RuSb (Pnma); r2SCAN+rVV10; E_f -0.16 eV per atom
orthorhombic SnClF (Pnma); the Bethe-Salpeter equation for an X-ray absorption spectrum (on r2SCAN's bands); X-ray absorption cross section at the first maximum of the chlorine K edge from the Bethe–Salpeter equation 0.20 Mb
rhombohedral Ba₃Ru₂O₉ (R3̄m); r²SCAN; atomic volume 13.8 Å³ per atom
Ruddlesden-Popper Ba₂SnO₄; r2SCAN+rVV10; incompressibility 115 GPa
hexagonal TcIr (P6̄m2); Ziman's formula (on r2SCAN's electron-phonon coupling, with PBEsol's spin-orbit correction); r2SCAN phonon-limited temperature coefficient of resistivity α at 300 K with any correction for spin-orbit coupling 0.376 % per K
LiGeSbTe3 (P3m1); r²SCAN; total magnetic moment per atom 0.00 Bohr magnetons per atom
cubic Mg₃NiO₄ (Pm3̄m); HSE06, on the structure from r2SCAN+U; ion-clamped dielectric constant 3.54
tetragonal ZrZn₂Ga (P4/mmm); r²SCAN; electrical resistivity of a square nanowire 8 nm wide at 300 K (r2SCAN, with any SOC correction) 30.6 μΩ·cm; Drude relaxation time at 300 K (r2SCAN, with any spin-orbit correction) 14.7 fs; ρph(77 K) from Ziman's formula (r2SCAN, with any SOC correction) 2.06 μΩ·cm; plasma frequency (r2SCAN, with any SOC correction) 5.04 eV; r2SCAN phonon-limited temperature coefficient of resistivity α at 300 K with any correction for spin-orbit coupling 0.361 % per K; ρ_max/ρ_min over directions (r2SCAN, SOC-corrected where applicable) 1.26
tetragonal Zr₂Si (I4/mcm); r²SCAN; ρph(300 K) along the most conductive axis 12.04 μΩ·cm
orthorhombic Ca₂HfO₄ (Pbam), temperature: 300, mass of: Ca, mass: 137.0; Boltzmann equation in r2SCAN, with Ca's mass set to 137; coherence fraction κC/(κP + κC) at 300 K from r2SCAN BTE calculations with one element's mass modified 4.01 %; four-phonon contribution to the total scattering rate of heat-carrying phonons at 300 K with one element's mass modified (BTE, r2SCAN) 5.8 %; Λ50 at 300 K (phonon BTE, r2SCAN, mass of one element changed) 41.4 nm; κL along a at 300 K (BTE, r2SCAN, one element's mass modified) 6.35 W/(m K); κL along b at 300 K (r2SCAN, phonon BTE, modified mass for one element) 6.25 W/(m K); r²SCAN Boltzmann transport lattice thermal conductivity κ_lat along c at 300 K with an artificial mass for one element 11.19 W/(m K)
orthorhombic Ta₃GaC (Cmcm); r²SCAN; E_f -0.56 eV per atom
tetragonal Sr₂MnSbO₆ (I4/m); HSE; calculated bandgap 1.96 eV
zircon-type LuVO₄ (I4₁/amd); HSE; total magnetic moment per atom 0.00 Bohr magnetons per atom
rhombohedral Ca₄ZnO₅ (R3̄m); r²SCAN; ρ 3.96 g/cm3; cohesive energy 5.24 eV per atom
tetragonal ordered Hf₀.₅Zr₄.₅In (P4/mmm); r²SCAN; G-modulus 49 GPa; elastic modulus 126 GPa
tetragonal CuIn₃Sb₂Te₂ (P4̄m2); r2SCAN+rVV10; max. principal κL (300 K, BTE, r2SCAN) 7.62 W/(m K)
orthorhombic BaSO₄ (Pnma); r²SCAN; frequency of the highest optical mode at q = 0 neglecting LO–TO splitting 1234 cm^-1; strength of the most intense infrared absorption line from 770 to 1250 cm⁻¹, normalised to the whole-spectrum total 26 %; band strength A of the most intense infrared absorption within 770–1250 cm⁻¹ 852 km/mol per formula unit; volume-normalised total infrared band strength in the range 770–1250 cm⁻¹ 28.93 km/mol per Å³; vs observed: highest zone-centre phonon = 1166 cm⁻¹ (295 K, Raman spectroscopy)
orthorhombic ordered Mg₀.₅Cd₀.₂₅Zn₀.₂₅O (Pmn2₁), temperature: 300; Boltzmann equation in the hybrid HSE06; average lattice thermal conductivity at 300 K (HSE06) 17.72 W/(m K); κL along the lowest-κ direction at 300 K (HSE06, BTE) 13.92 W/(m K); ratio of maximum to minimum directional lattice thermal conductivity at 300 K from the Boltzmann transport equation with HSE06 1.61; average phonon linewidth-to-frequency ratio at 300 K from the Boltzmann transport equation with HSE06 0.90 %; HSE06 BTE fraction of phonon thermal conductivity arising from intermode tunneling at 300 K 1.00 %
orthorhombic Er₃CSe₂ (Immm); GGA-PBEsol; resistivity of a square wire of width 8 nm at 300 K 60.7 μΩ·cm
monoclinic Sr₃Mg₇Ga₄ (C2/m); r²SCAN; total magnetic moment per atom 0.00 Bohr magnetons per atom
YPdAg (Cmcm); r2SCAN+rVV10; current spin polarization (I_maj − I_min)/(I_maj + I_min) 0.00 %; √⟨v_F²⟩ 5.55 10⁵ m/s; smallest principal plasma frequency 3.62 eV; ρλ figure of merit 16.7 10⁻¹⁶ Ω m²; best-axis ρλ product 15.0 10⁻¹⁶ Ω m²; highest ρλ among the transport axes 19.9 10⁻¹⁶ Ω m²
tetragonal Ni₁₂Ga₃Sn (P4/mmm); r²SCAN (remark: the magnetic order is undecided); maximum local magnetic moment 0.42 μ_B; magnetization 0.20 T; absolute DOS spin polarization at EF 62 %; E(lowest non-FM order) − E(FM) 0.0 meV per magnetic atom
tetragonal Ti₄TaN₅ (I4/m); r²SCAN; ρ 7.55 g/cm3; energy above the lowest-energy combination of other phases 46 meV per atom; cohesive energy 6.84 eV per atom; DOS(EF) 0.40 per eV per atom
rhombohedral ZnHfO₃ (R3̄c); PBE0; E_f -2.73 eV per atom